formula  space group  system  experiment  functional  remark  result
GaAlSTeSe  P1, No. 1  -1.5% equibiaxial strain in (100)  -  PBEsol  -  CBM effective mass 0.25 m_0
Ti<sub>6</sub>O  P-31c, No. 163  +1% equibiaxial strain in (0001)  unstrained Ti6O (P-31c): volume = 15.49 Å³/atom (diffraction)  GFN1-xTB (tight binding)  -  volume per atom 16 Å^3/atom
CdAlAsTe  R3m, No. 160  -  -  PBEsol  -  stiffness matrix element C13 34.10 GPa; stiffness matrix element C33 106.1 GPa; stiffness matrix element C44 20.15 GPa; Poisson's ratio (Voigt–Reuss–Hill average) 0.309; aggregate compressional wave velocity V<sub>P</sub> 4.080 km s⁻¹; polycrystalline transverse sound velocity 2.145 km s⁻¹
CdAl4SbAs3Se  Pm  +2.25% biaxial strain in the (100) plane  -  mBEEF  -  orientationally averaged effective hole mass (harmonic average) 0.305 m_0
In<sub>3</sub>Ga<sub>2</sub>N<sub>2</sub>As<sub>3</sub>  Cm, No. 8  -  -  r2SCAN  -  density of states N(E) averaged over approximately E<sub>F</sub> ± 0.2 eV 0.050 states/eV per atom
scheelite-type KTcO4  I41/a  -0.8% biaxial strain in the (001) plane  -  rSCAN  -  CBM effective mass 2.65 m_0
C<sub>13</sub>H<sub>6</sub>F<sub>3</sub>I<sub>2</sub>N  P2<sub>1</sub>2<sub>1</sub>2<sub>1</sub>, No. 19  under 2 GPa pressure  C13H6F3I2N (P212121) at ambient pressure: volume = 13.91 Å³/atom (120 K, diffraction)  PET-OMAD-S+D3(BJ) (machine-learned potential)  -  volume per atom 11 Å^3/atom
ScSb<sub>3</sub>Se<sub>4</sub>TeS  Pm, No. 6  under 1.5 GPa pressure  -  HSE06+D3  -  lattice parameter a 6.946 Å; b 3.940 Å; c lattice constant 9.802 Å; mass density 5.647 g cm⁻³; average nearest-neighbour interatomic distance 2.672 Å; minimum first-shell distance around Sc 2.707 Å
PtCo<sub>2</sub>  Fd-3m, No. 227  parallel spin alignment  -  PBEsol+SOC  -  magnetization M 1.3 μB per atom
BaLaNiSbO<sub>6</sub>  Cm, No. 8  -  -  r2SCAN  doubtful  CBM effective mass 1.09 m_0
BeCu<sub>2</sub>HfTe<sub>4</sub>  I-4, No. 82  -  -  PET-MAD-S 1.6 (machine-learned potential)  -  heat of formation -0.4 eV/atom
Ag5Cu3  Amm2  +0.8% uniaxial strain along [010]  -  r2SCAN  -  density of states N(E) averaged over approximately E<sub>F</sub> ± 0.2 eV 0.257 states/eV per atom; stress along the uniaxial loading direction (positive for tension) 0.681 GPa
VAu  Pm-3m, No. 221  -  -  TM  doubtful  density of states N(E) averaged over approximately E<sub>F</sub> ± 0.2 eV 0.910 states/eV per atom
CsMg<sub>2</sub>Hg<sub>2</sub>As<sub>3</sub>  Pmmm, No. 47  -  -  HSE06  -  theoretical min. direct gap 0.615 eV
Ni2Mo2Si3Ge  P4mm  -  -  PET-OMat-S (machine-learned potential)  -  bulk modulus K 168 GPa
corundum-type In<sub>2</sub>O<sub>3</sub>  -  +4.5% shear, axes [1-100] and [11-20]  unstrained In2O3 (corundum (α), R-3c): optical gap = 3.7 eV  LDA  -  theoretical band gap E<sub>g</sub> 1.1 eV
BiNbO<sub>4</sub>  Cmc2<sub>1</sub>, No. 36  uniaxial strain ε = -2% along [100]  unstrained BiNbO4 (phase not stated): band gap = 3.5 eV  r2SCAN  -  theoretical band gap E<sub>g</sub> 2.8 eV
FeCoIn  P6<sub>3</sub>/mmc, No. 194  -  -  PBEsol+SOC  -  magnetization M 1.2 μB per atom
Ga2Al3P5  Cm  -1.5% uniaxial strain along [100]  -  MACE-MPA-0+D3(BJ) (machine-learned potential)  -  volume per atom 20 Å^3/atom
Ti<sub>2</sub>Fe<sub>2</sub>Rh<sub>2</sub>ZnAl  P-4m2, No. 115  -  -  PBEsol  -  density of states N(E) averaged over approximately E<sub>F</sub> ± 0.2 eV 0.898 states/eV per atom; spin polarization near E<sub>F</sub> -23.77 %; G<sub>Hill</sub> 95.70 GPa; Young's modulus E in the Hill approximation 249.0 GPa; stiffness matrix element C11 340.5 GPa; stiffness matrix element C12 129.9 GPa
InGa<sub>6</sub>P<sub>7</sub>  I-4m2, No. 119  +2% equibiaxial strain in (110)  -  HSE06  -  theoretical min. direct gap 2.134 eV; E<sub>strain</sub> 7.054 meV per atom; mean in-plane stress σ<sub>∥</sub> (positive = tensile) 2.765 GPa
C<sub>8</sub>H<sub>6</sub>N<sub>2</sub>S<sub>6</sub>  P2<sub>1</sub>/c, No. 14  under 1.5 GPa pressure  -  r²SCAN+D3(BJ)-ATM  -  orientationally averaged effective hole mass (harmonic average) 0.943 m_0
Zr3TiC2Ge2  P3m1  -  -  PET-MAD-S 1.6 (machine-learned potential)  -  G<sub>Hill</sub> 98.17 GPa; Young's modulus E in the Hill approximation 241.5 GPa; stiffness matrix element C11 248.7 GPa; stiffness matrix element C12 71.25 GPa; stiffness matrix element C13 109.2 GPa; stiffness matrix element C33 274.9 GPa
UHg<sub>2</sub>  P6/mmm, No. 191  -  -  HISS  -  theoretical band gap E<sub>g</sub> 0.0 eV
MgSn<sub>4</sub>Se<sub>5</sub>  R-3m, No. 166  -  -  rMS-RPBEl  -  density of states N(E) averaged over approximately E<sub>F</sub> ± 0.2 eV 0.028 states/eV per atom
Sr<sub>4</sub>As<sub>2</sub>ClBr  P-1, No. 2  -  -  OFR2  -  CBM effective mass 0.41 m_0
Mg2Al2S3Te2  P-3m1  -  -  r²SCAN+D3(BJ)  -  volume per atom 24 Å^3/atom
Co<sub>4</sub>Ag<sub>3</sub>  I4/mmm, No. 139  using the Ir<sub>4</sub>Ag<sub>3</sub> cell parameters  -  HSE06  -  magnetization M 1.1 μB per atom
fct FePt  -  -  volume = 13.80 Å³/atom (diffraction)  r2SCAN  -  volume per atom 14 Å^3/atom
LaPdSi<sub>2</sub>  Cmcm, No. 63  +1.5% equibiaxial strain in (001)  -  HSE06  doubtful: the k-mesh, or the interpolation on it, may be too coarse  density of states N(E) averaged over approximately E<sub>F</sub> ± 0.2 eV 0.348 states/eV per atom
Zr<sub>3</sub>NbCN<sub>3</sub>  Amm2, No. 38  -  -  r2SCAN  -  theoretical band gap E<sub>g</sub> 0.0 eV
CsCl-type HfRu  -  -  -  rSCAN  -  theoretical band gap E<sub>g</sub> 0.0 eV